Computed values

Formula; Space group; Case; Functional; Remark; Result; observed
orthorhombic B2 Mo1 Nb1; Pmc2_1, #26; -; HSE06; -; cell volume per atom 10.7 A^3/atom; -
tetragonal Hf1 Ni1 Zr2; P4/mmm, #123; -; SevenNet-0 (machine-learned potential); -; bulk modulus B 111 GPa; -
trigonal Cu1 I1 O6 Sr1; P312, #149; +1.5% uniaxial strain along [1-100], other dimensions held; PBEsol; doubtful: two programs disagree under PBEsol; "strain energy 1.764 meV atom⁻¹; uniaxial normal stress (compression negative) 2.745 GPa"; -
tetragonal Mo2 Pt1 Ti1; P4_2/mmc, #131; -; PBEsol; -; bulk modulus B 250 GPa; -
SrSi2-type barium silicide; -; +1.5% uniaxial strain along [001], other dimensions held; vdW-DF3-opt2; -; "strain energy 1.374 meV atom⁻¹; uniaxial normal stress (compression negative) 1.200 GPa"; -
trigonal Bi2 Ca2 Sr1; P-3m1, #164; -; r2SCAN+SOC; -; heat of formation -1.07 eV/atom; -
orthorhombic K2 Mg1 Te2; Ibam, #72; -; PBEsol+D3(BJ); doubtful: it includes the strain energy of another functional's geometry; heat of formation -0.99 eV/atom; -
hexagonal indium sesquioxide (In2O3); P6_3/mmc, #194; at 6 GPa; LC-ωPBE+SOC; without LO-TO splitting; top zone-centre optical mode 673 cm⁻¹; In2O3 (cubic bixbyite, Ia-3) at ambient pressure: highest zone-centre phonon 628 cm⁻¹ (powder, 300 K, Raman scattering)
monoclinic Ag2 Al2 Cu1 Pt1; C2, #5; -; PBEsol; -; "D(E) averaged from about 0.2 eV below to about 0.2 eV above EF 0.309 states/eV per atom; isotropic shear modulus μ (Hill approximation) 41.32 GPa; Young's modulus E in the Hill approximation 112.6 GPa; Poisson's ratio from the Hill-averaged bulk and shear moduli 0.363; longitudinal sound velocity vl (polycrystalline) 4.444 km/s; isotropic aggregate VS 2.063 km/s"; -
AuSiAs; R3m; -; HSE06; -; calculated minimum vertical band gap 1.979 eV; -
cubic Cr1 Fe1 Nb2; Fm-3m, #225; -; HSE06; -; cell volume per atom 14.2 A^3/atom; -
TiTaCu; P4/nmm; at 3 GPa; HISS; without LO-TO splitting; top zone-centre optical mode 269 cm⁻¹; -
Al2AsSb; Pmn21; -; LDA; -; directional harmonic mean hole mass ⟨1/mh*⟩⁻¹ 0.210 m0; -
tetragonal Mg1 Sc1 Zr1; I4mm, #107; -; PBEsol; -; heat of formation -0.04 eV/atom; -
monoclinic Mg2 Se3 Te1 Zn2; C2, #5; -; PBEsol; -; cell volume per atom 25.7 A^3/atom; -
tetragonal Ag5 Cd1 Sr1; I-4m2, #119; -; HSE06; -; heat of formation -0.17 eV/atom; -